Simulation summary

Crystal & Space group & Case & Functional & Remark & ω_max(Γ) [cm^-1] & measured \\
\hline
NbSiC2 & P3m1 & - & PET-OMat-S (machine-learned potential) & without LO-TO splitting & 765 & - \\
Cr3Mo5 & Im-3m & - & GGA-PBEsol & without LO-TO splitting & 309 & - \\
BeGeN2 & I-42d & - & MACE-MPA-0 (machine-learned potential) & without LO-TO splitting & 749 & - \\
RhCs₂Br₅ & No. 123 & - & SevenNet-0 (machine-learned potential) & without LO-TO splitting & 188 & - \\
InCu₂Ca & No. 166 & - & GGA-PBEsol & without LO-TO splitting & 211 & - \\
Mn₂Au₇ & No. 162 & - & GGA-PBEsol & not the ground state; without LO-TO splitting & 205 & - \\
Al₂Co₄VCr & No. 166 & - & PET-OMat-S (machine-learned potential) & without LO-TO splitting & 351 & - \\
YCo2B2 & Fddd & - & MACE-MPA-0 (machine-learned potential) & without LO-TO splitting & 707 & - \\
tetragonal CsO₂ & No. 139 & (001) biaxial strain, ε = +2.4% & PET-OMat-S (machine-learned potential) & without LO-TO splitting & 1157 & unstrained CsO2 (I4/mmm): highest zone-centre phonon 1137 cm⁻¹ (300 K, Raman) \\
MgZrTe2 & P63/mmc & - & GGA-PBEsol & without LO-TO splitting & 282 & - \\
Fe5Ni4Si3 & C2/m & - & SevenNet-0 (machine-learned potential) & doubtful: it relaxed to a cell whose proportions differ from the given one's by over 8%; without LO-TO splitting & 374 & - \\
TaNbPt14 & P-1 & - & GGA-PBEsol & without LO-TO splitting & 199 & - \\